DFT results

Task: estimate the r²SCAN result for BiHgCsF6 (P312).
Answer: average volume per atom 23 A^3/atom

Q: What does GGA-PBEsol give for Mn3CdGe2 (P6/mmm)?
A: The average volume per atom is 16 A^3/atom.

Q: What does HSE06 give for CdZnSb2Te4Cl2 (C2/m)?
A: The average volume per atom is 31 A^3/atom.

Task: estimate the r²SCAN result for AuAg3Ca2Ge2S8 (P2).
Answer: average volume per atom 22 A^3/atom

Task: estimate the HSE06 result for HgNa2Se2 (I4/mmm).
Answer: average volume per atom 30 A^3/atom

Task: estimate the GGA-PBEsol result for Al2Se2S (P1) (remark: doubtful: it relaxed to a cell whose proportions differ from the given one's by over 8%).
Answer: average volume per atom 24 A^3/atom

Task: estimate the r²SCAN result for Ni3CuAuZr (R3m).
Answer: average volume per atom 13 A^3/atom

Q: What does GGA-PBEsol give for Al6Ti4ZrHf3 (Imm2)?
A: The average volume per atom is 17 A^3/atom.

Q: What does GGA-PBEsol give for NiPdGeSi (Pmn2_1)?
A: The average volume per atom is 14 A^3/atom.

Q: What does MACE-MPA-0 (machine-learned potential) give for Al2Cr (I4_1/amd)?
A: The average volume per atom is 14 A^3/atom.

Task: estimate the GGA-PBEsol result for Cs2Se3 (Cmc2_1).
Answer: average volume per atom 36 A^3/atom
When Cs2Se3 (Cmc21) is measured, the volume is 37.86 Å³/atom (diffraction).

Q: What does PET-OMat-S (machine-learned potential) give for Ga4PSb3 (Cm)?
A: The average volume per atom is 28 A^3/atom.

Q: What does MACE-MPA-0 (machine-learned potential) give for Ni5Pt3 (P4/mmm)?
A: The average volume per atom is 13 A^3/atom.

Task: estimate the GGA-PBEsol result for zircon-type praseodymium chromate(V).
Answer: average volume per atom 14 A^3/atom
Experiment gives it a volume of 14.45 Å³/atom (diffraction).

Q: What does GGA-PBEsol give for Rb4KF5 (I4/m)?
A: The average volume per atom is 21 A^3/atom.

Task: estimate the PET-OMat-S (machine-learned potential) result for Cu4Ta5Ge4 (I4/m).
Answer: average volume per atom 15 A^3/atom

Task: estimate the HSE06 result for Zr2Sc4CoBi2 (Amm2).
Answer: average volume per atom 22 A^3/atom

Q: What does PET-OMAD-S (machine-learned potential) give for BeNaSb (P4/nmm)?
A: The average volume per atom is 21 A^3/atom.
Experimentally, BeNaSb (P63/mmc) has a volume of 23.10 Å³/atom (diffraction).

Task: estimate the GGA-PBEsol result for AgCu9 (P4/m).
Answer: average volume per atom 12 A^3/atom

Task: estimate the GGA-PBEsol result for La3NTeSe (P2_1/m).
Answer: average volume per atom 29 A^3/atom

Q: What does vdW-DF-C09 give for ruthenia (RuO2) (C2/m)?
A: The average volume per atom is 11 A^3/atom.
When RuO2 (P42/mnm) is measured, the volume is 10.45 Å³/atom (diffraction).

Task: estimate the r²SCAN result for Ca2Mg3ZnIn (P-1).
Answer: average volume per atom 26 A^3/atom

Q: What does SevenNet-0 (machine-learned potential) give for BaLaFeO4 (I4mm)?
A: The average volume per atom is 15 A^3/atom.

Q: What does PET-MAD-S 1.6 (machine-learned potential) give for MoTi5 (P-1)?
A: The average volume per atom is 17 A^3/atom.